Crystal  Space group  Case  measured  Theory  Result
ordered YTe₀.₅Se₀.₅  #166  -  -  r2SCAN+rVV10  total magnetic moment per atom 0.0 μB per atom
LuZrCo₂Si₂ (100) surface  #11  -  -  DFT-r2SCAN  E_surf 2.0 J m-2
MgCdSn2As4  I-4  -  -  HSEsol  ΔHf -0.3 eV atom⁻¹
Th₂Ir₂Pt₄Ga  #166  -  -  DFT-r2SCAN  calculated density 16.84 g/cm^3; energy above the convex hull of competing phases 99 meV atom⁻¹; atomisation energy per atom 6.64 eV atom⁻¹; total density of states (TDOS) at EF 0.52 per eV per atom
SrBi₃  #221  hydrogen interstitial defect (Hᵢ)  -  r2SCAN+rVV10  H binding energy (one added atom) -0.82 eV; ΔV_rel(H_i) 8.5 Å3; change in the cell's net magnetic moment due to a single hydrogen interstitial 0.00 μ_B
TiSi₂O₆  #60  -  -  DFT-HSE06  total magnetic moment per atom 0.0 μB per atom
Ba₃Si  #63  no spin  -  r2SCAN+rVV10  cell volume per atom 46 Å3/atom
Sr₂AgAsI₂  #194  -  -  r2SCANh  computed Eg 1.4 eV
Na₂Zn₂Al₇P₉  #44  -  -  LAK  calculated density 2.55 g/cm^3; energy above the convex hull of competing phases 29 meV atom⁻¹
Ni₃Sn  #59  -  Ni3Sn (P63/mmc): formation enthalpy = -93.8 kJ/mol  DFT-r2SCAN  ΔHf -0.1 eV atom⁻¹
Cs2InGaTeS3  Cm  -  -  r2SCAN+rVV10  total magnetic moment per atom 0.0 μB per atom
ThSi2  P6/mmm  -  density = 7.828 g/cm³ (hexagonal, X-ray)  r2SCAN+rVV10  calculated density 7.87 g/cm^3; energy above the convex hull of competing phases -39 meV atom⁻¹; atomisation energy per atom 5.98 eV atom⁻¹; total density of states (TDOS) at EF 0.43 per eV per atom